{"formula": "sodium iodide NaI", "sg": "F4̄3m, cubic", "lab value": "NaI (Fm-3m): volume = 33.90 Å³/atom (diffraction)", "xc": "PET-OMat-S (machine-learned potential)", "volume [Å³ per atom]": 46.0}
{"formula": "Pd4ZrSi", "sg": "P-6", "xc": "DFT (r2SCAN)", "volume [Å³ per atom]": 15.6}
{"formula": "ZrNi4As2", "sg": "P42/mnm", "xc": "DFT-PBEsol", "volume [Å³ per atom]": 13.0}
{"formula": "HfZrTi₂VN₅", "sg": "Imm2, orthorhombic", "xc": "SevenNet-l3i5 (machine-learned potential)", "volume [Å³ per atom]": 10.5}
{"formula": "Th₂AsPTe₂", "sg": "P4̄m2, tetragonal", "xc": "SevenNet-l3i5 (machine-learned potential)", "volume [Å³ per atom]": 27.0}
{"formula": "ordered W₀.₅Mo₀.₅Si₂", "sg": "Cmme, orthorhombic", "xc": "DFT-PBEsol", "volume [Å³ per atom]": 13.3}
{"formula": "niobium molybdenum sulfide NbMoS₄", "sg": "Pmn2₁, orthorhombic", "xc": "DFT-PBE", "volume [Å³ per atom]": 18.7}
{"formula": "ordered Hf₀.₅Zr₀.₅PI", "sg": "Pm, monoclinic", "xc": "PBE+D3(BJ)", "volume [Å³ per atom]": 26.2}